Simulation summary

ClMg2P in R3m ((0001) in-plane biaxial strain of +2.4%, no out-of-plane cell relaxation) was studied in MACE-MPA-0 (machine-learned potential), where its wavenumber of the lowest-lying optical phonon at the Brillouin zone centre (negative if imaginary) equals 66.95 1/cm. Al3N4Sc in Pmm2 (constrained to the GaAl3N4 lattice) was studied in PBE, where its wavenumber of the lowest-lying optical phonon at the Brillouin zone centre (negative if imaginary) equals 173.5 1/cm. cubic Laves phase Al2Sc (+4.5% equibiaxial strain in (001)) was studied in WC, where its wavenumber of the lowest-lying optical phonon at the Brillouin zone centre (negative if imaginary) equals 129.8 1/cm. In experiments on unstrained La2O3 (P-3m1), the electronic permittivity is 4 (from refractive index squared). In experiments on unstrained La2O3 (phase not stated), the refractive index is 1.88 (at 525 nm, approximate, for 500-550 nm). Within r²SCAN, cubic La2O3 in Ia-3 (+1.6% equibiaxial strain in (111)) is found to have a wavenumber of the lowest-lying optical phonon at the Brillouin zone centre (negative if imaginary) of 76.55 1/cm, an average electronic part of the relative permittivity of 3.976, a long-wavelength refractive index n_∞ averaged over polarisation directions of 1.994 and a birefringence (n_e − n_o) of 0.010. Within SevenNet-l3i5 (machine-learned potential), Sn3Sr in Pm-3m is found to have a wavenumber of the lowest-lying optical phonon at the Brillouin zone centre (negative if imaginary) of -38.93 1/cm. Within SevenNet-0 (machine-learned potential), antifluorite Rb2S in Fm-3m is found to have a wavenumber of the lowest-lying optical phonon at the Brillouin zone centre (negative if imaginary) of 66.38 1/cm. A sheet of Se2Sn was studied in optB88-vdW, where its wavenumber of the lowest-lying optical phonon at the Brillouin zone centre (negative if imaginary) equals 102.1 1/cm. GeC in P3m1 (-1.5% biaxial strain in the (0001) plane) was studied in PBEsol, where its wavenumber of the lowest-lying optical phonon at the Brillouin zone centre (negative if imaginary) equals 101.8 1/cm. Within PBEsol, FeSi-type CoGe is found to have a wavenumber of the lowest-lying optical phonon at the Brillouin zone centre (negative if imaginary) of 144.5 1/cm. Within MACE-MPA-0 (machine-learned potential), ThP2C in R-3m is found to have a wavenumber of the lowest-lying optical phonon at the Brillouin zone centre (negative if imaginary) of -314.9 1/cm. Ge3N4 in P31c was studied in PET-MAD-S 1.6 (machine-learned potential), where its wavenumber of the lowest-lying optical phonon at the Brillouin zone centre (negative if imaginary) equals 116.7 1/cm. CoPZr in F-43m was studied in WC, where its wavenumber of the lowest-lying optical phonon at the Brillouin zone centre (negative if imaginary) equals 266.8 1/cm. SnSi3 in Fmm2 was studied in PBEsol, where its wavenumber of the lowest-lying optical phonon at the Brillouin zone centre (negative if imaginary) equals 88.38 1/cm. Ga2Al2AsSb3 in R3m was studied in PET-OMat-S (machine-learned potential), where its wavenumber of the lowest-lying optical phonon at the Brillouin zone centre (negative if imaginary) equals 37.26 1/cm. MgSSeZn in R3m was studied in PET-MAD-S 1.6 (machine-learned potential), where its wavenumber of the lowest-lying optical phonon at the Brillouin zone centre (negative if imaginary) equals 74.65 1/cm. Within PBEsol, AlGaInSb3 in P3m1 is found to have a wavenumber of the lowest-lying optical phonon at the Brillouin zone centre (negative if imaginary) of 34.24 1/cm. NaAg4Sn2 in R-3m was studied in SevenNet-0 (machine-learned potential), where its wavenumber of the lowest-lying optical phonon at the Brillouin zone centre (negative if imaginary) equals 28.83 1/cm. Ag2CuPb in Pmn21 was studied in PET-OMAD-S (machine-learned potential), where its wavenumber of the lowest-lying optical phonon at the Brillouin zone centre (negative if imaginary) equals 43.00 1/cm. Within PBE, Mo in P6/mmm is found to have a wavenumber of the lowest-lying optical phonon at the Brillouin zone centre (negative if imaginary) of -203.9 1/cm. Within SevenNet-l3i5 (machine-learned potential), AlGa2LuO6 in Cm is found to have a wavenumber of the lowest-lying optical phonon at the Brillouin zone centre (negative if imaginary) of 76.33 1/cm. Within PBEsol, GaO4V in P-42_1m is found to have a wavenumber of the lowest-lying optical phonon at the Brillouin zone centre (negative if imaginary) of -190.7 1/cm. BIn3N4 in Pm was studied in PET-MAD-S 1.6 (machine-learned potential), where its wavenumber of the lowest-lying optical phonon at the Brillouin zone centre (negative if imaginary) equals -474.9 1/cm. Within PBE, AsLaO6Ti in P312 (constrained to the LaTiSbO6 lattice) is found to have a wavenumber of the lowest-lying optical phonon at the Brillouin zone centre (negative if imaginary) of 83.69 1/cm, an average electronic part of the relative permittivity of 4.824, a long-wavelength refractive index n_∞ averaged over polarisation directions of 2.196 and a birefringence (n_e − n_o) of -0.268. Within PET-MAD-S 1.6+D3(BJ) (machine-learned potential), Al3AsSb2 in Imm2 is found to have a wavenumber of the lowest-lying optical phonon at the Brillouin zone centre (negative if imaginary) of 66.68 1/cm. Al2Cu in P-3m1 (-2% equibiaxial strain in (0001)) was studied in LDA, where its wavenumber of the lowest-lying optical phonon at the Brillouin zone centre (negative if imaginary) equals 158.6 1/cm. Within GFN1-xTB (tight binding), Ge3Si in P-6m2 is found to have a wavenumber of the lowest-lying optical phonon at the Brillouin zone centre (negative if imaginary) of 44.30 1/cm. Within r²SCAN, AlGaPSb in Pmm2 is found to have a wavenumber of the lowest-lying optical phonon at the Brillouin zone centre (negative if imaginary) of 83.80 1/cm. Within r²SCAN, L12 Pt3Mn in Pm-3m is found to have a wavenumber of the lowest-lying optical phonon at the Brillouin zone centre (negative if imaginary) of 119.2 1/cm. When Al0.5Ga0.5N (alloy, P63mc) is measured, the electronic permittivity is 4.4 (film, in the basal plane, infrared ellipsometry). CuAu-ordered AlGaN2 (-1.5% equibiaxial strain in (110)) was studied in PBE, where its wavenumber of the lowest-lying optical phonon at the Brillouin zone centre (negative if imaginary) equals 251.9 1/cm and its average electronic part of the relative permittivity equals 5.182. Within LDA, Ge2SSe in Pmn2_1 is found to have a wavenumber of the lowest-lying optical phonon at the Brillouin zone centre (negative if imaginary) of 44.97 1/cm. Within PBEsol, TeZn in P6_3mc is found to have a wavenumber of the lowest-lying optical phonon at the Brillouin zone centre (negative if imaginary) of 38.57 1/cm. Within PET-MAD-S 1.6 (machine-learned potential), As4BTaZn2 in I-4 is found to have a wavenumber of the lowest-lying optical phonon at the Brillouin zone centre (negative if imaginary) of 71.64 1/cm.